Simulation summary

When CeVO4 (I41/amd) is measured, the band gap is 1.8 eV (powder, diffuse reflectance). HSE06 gives monoclinic CeVO4 (cerium orthovanadate) (space group C2/m, #12) a calculated minimum direct band gap of 0.99 eV.
r2SCAN gives the (102) facet of tetragonal Fe4CoSiB2 (space group I4/mcm, #140) a workfunction of 4.66 eV.